DFT results

Task: estimate the hybrid DFT (HSE06) result for BaGeAs2O8 in C2/m (-1% biaxial strain in the (001) plane).
Answer: volume per atom 14 Å3/atom

Task: estimate the TM result for magnesium zinc nitride (Mg2ZnN2) in I4/mmm, No. 139 (+2% uniaxial strain along [100]).
Answer: volume per atom 12 Å3/atom

Task: estimate the hybrid DFT (HSE06) result for strontium copper fluoride (SrCuF4) in I4/mcm, No. 140.
Answer: volume per atom 14 Å3/atom
When SrCuF4 (I4/mcm) is measured, the volume is 14.16 Å³/atom (diffraction).

Task: estimate the hybrid DFT (HSE06) result for HfTi2Ru3Fe3Ge3 in Imm2.
Answer: volume per atom 13 Å3/atom

Q: What does vdW-DF-cx give for indium aluminum chloride (InAlCl6) in C2, No. 5 (+0.5% biaxial strain in the (001) plane)?
A: The volume per atom is 25 Å3/atom.

Q: What does PET-OMat-S (machine-learned potential) give for MoCo in P4/mmm (-1% biaxial strain in the (001) plane)?
A: The volume per atom is 13 Å3/atom.

Task: estimate the PET-OMAD-S (machine-learned potential) result for tungsten titanium vanadium carbide (W3TiV2C6) in P3m1, No. 156.
Answer: volume per atom 10 Å3/atom

Task: estimate the hybrid DFT (HSE06) result for intermetallic RuRhPtAl3 in Amm2, No. 38 (-1.5% biaxial strain in the (001) plane).
Answer: volume per atom 13 Å3/atom

Task: estimate the PET-OMAD-S (machine-learned potential) result for beryllium carbide (Be2C3) in Pnnm, No. 58.
Answer: volume per atom 8 Å3/atom

Q: What does DFT (r2SCAN) give for calcium zinc ruthenium silicide (CaZnRuSi2) in I-4m2, No. 119?
A: The volume per atom is 17 Å3/atom.

Q: What does MACE-MPA-0 (machine-learned potential) give for Hg2Mg4SeTe5 in P3m1?
A: The volume per atom is 35 Å3/atom.

Task: estimate the MEAM (force field) result for Fe7Al2 in P-3m1 (at 6 GPa).
Answer: volume per atom 12 Å3/atom

Task: estimate the DFT (LDA) result for MoSi2-type Ti2Pd in I4/mmm.
Answer: volume per atom 15 Å3/atom
Experiment gives it a volume of 16.00 Å³/atom (diffraction).

Q: What does PET-OMat-S (machine-learned potential) give for As1 N1 O1 in P-4, No. 81?
A: The volume per atom is 16 Å3/atom.

Task: estimate the MACE-MPA-0 (machine-learned potential) result for Al4 N3 P1 in P3m1, No. 156 (at 9 GPa).
Answer: volume per atom 12 Å3/atom

Q: What does DFT (PBEsol) give for Ge1 Hf1 O4 in Pmn21, No. 31?
A: The volume per atom is 10 Å3/atom.
In the lab, Ge1 Hf1 O4 (I41/a) shows a volume of 10.34 Å³/atom (diffraction).

Q: What does DFT (r2SCAN) give for rock-salt CsF in Fm-3m (+0.75% biaxial strain in the (001) plane)?
A: The volume per atom is 27 Å3/atom.
When unstrained CsF (Fm-3m) is measured, the volume is 27.11 Å³/atom (diffraction).

Task: estimate the hybrid DFT (HSE06) result for Br6 Mg1 Rb1 Sb1 in P312, No. 149.
Answer: volume per atom 38 Å3/atom

Q: What does optB88-vdW give for intermetallic NbRuPdCu in Pmmm, No. 47?
A: The volume per atom is 15 Å3/atom.

Task: estimate the DFT (r2SCAN) result for Pb4 S1 Te3 in C2/m, No. 12 (-1.5% uniaxial strain along [010]).
Answer: volume per atom 32 Å3/atom

Task: estimate the DFT (PBEsol) result for intermetallic Au2AgZn in P4/mmm, No. 123.
Answer: volume per atom 16 Å3/atom

Q: What does DFT (PBEsol) give for intermetallic TaNi2Cu in I-4m2, No. 119?
A: The volume per atom is 12 Å3/atom.

Task: estimate the SCAN+rVV10 result for L12 VPd3 (+0.8% biaxial strain in the (111) plane) (remark: not the ground state).
Answer: volume per atom 14 Å3/atom
As measured, unstrained VPd3 (I4/mmm) has a volume of 14.34 Å³/atom (diffraction).

Q: What does PET-MAD-S 1.6 (machine-learned potential) give for Cu2Ga2STe3 in C2 (+1% biaxial strain in the (001) plane)?
A: The volume per atom is 25 Å3/atom.